Zn5S4Te(100) surface (I-4), 13.0 Å film
functional: PBEsol+D3
remark: doubtful: it includes the strain energy of another functional's geometry
γ_surf: 1.24 J/m2

LiNbO3-type lithium tantalate
functional: PBEsol
shear modulus (VRH average): 91.55 GPa
Young's modulus (Voigt–Reuss–Hill average): 223.2 GPa
elastic tensor component C11: 236.8 GPa
elastic tensor component C12: 52.46 GPa
elastic tensor component C13: 86.74 GPa
elastic tensor component C33: 276.0 GPa
experiment: shear modulus = 92.02 GPa (trigonal, 298 K, Hill average of single-crystal elastic constants), Young's modulus = 200 GPa (approximate value), C11 = 233 GPa (single crystal, 298 K, constant field), C12 = 47 GPa (single crystal, 298 K), C13 = 83.41 GPa (296 K, ultrasonic velocities), C33 = 275 GPa (single crystal, 298 K, constant field)

MgRh2PdB (P4/mmm), Rh_Mg^{0}, 30-atom cell, from the pure elements
functional: PBEsol
formation energy: 2.62 eV

UIr2Si2 (I4/mmm), Sr_U, 1 in 6
functional: HSE06
DOS within ~0.4 eV of EF: 0.221 states/eV per atom
near-EF spin polarization: -7.37 %
net magnetic moment of the simulation cell (spin only): 2.512 Bohr magnetons
maximum site-projected spin moment: 2.424 Bohr magnetons

YScRuAg(110) surface (P4mm), 4.7 Å film
functional: TASK
DOS within ~0.2 eV of EF: 0.629 states/eV per atom

Mo8P5 (Pm), Sb_P (site 3 of 5), 1 in 10
functional: HSE06
remark: doubtful: it includes the strain energy of another functional's geometry
energy of substitution: 3.04 eV

CaY8 (I4/mmm), neutral N interstitial, 27-atom cell, Y-rich
functional: r2SCAN+D3(BJ)
formation energy: -3.62 eV

La4Cu6ZnCdSn8 (I-42m)
functional: PET-MAD-S 1.6 (machine-learned potential)
average volume per atom: 22.1 Å³ per atom

Ta3W4Cr (P4/mmm), Mo_W (14-fold site), 1 in 16
functional: r2SCAN+SOC
energy of substitution: -0.08 eV

RhSn4 (C2/m)
functional: r2SCAN
DOS within ~0.4 eV of EF: 0.370 states/eV per atom

HfZrSn2S8 (I-4m2)
functional: LDA
calculated band-gap energy: 0.71 eV

Sc6Cd5Si (Cmmm)
functional: r2SCAN+D3(BJ)
DOS within ~0.4 eV of EF: 0.732 states/eV per atom

TlCdF2Cl (P4mm)
functional: GW (G₀W₀@r2SCAN)
calculated largest energy gap near the Fermi level: 4.837 eV
calculated energy gap between occupied and unoccupied states: 4.837 eV

Sb2H8IBr (P4mm)
functional: r2SCAN+D3(BJ)
bulk modulus B: 18 GPa

Mn2Co4AlGe (R-3m), Fe_Mn, 1 in 8
functional: PBEsol
DOS within ~0.4 eV of EF: 0.455 states/eV per atom
near-EF spin polarization: 65.63 %
net magnetic moment of the simulation cell (spin only): 37.01 Bohr magnetons
maximum site-projected spin moment: 2.816 Bohr magnetons

ScAu8Ga2(001) surface (C2/m), 19.4 Å film
functional: PBEsol
DOS within ~0.2 eV of EF: 0.292 states/eV per atom